[vdW-DF2] AlH3 in R-3c: formation energy = -0.19 eV/atom [experiment: formation enthalpy = -11.4 kJ/mol (powder, calorimetry)]
[B3LYP] defect chalcopyrite CdIn2Te4 in I-4: formation energy = -0.56 eV/atom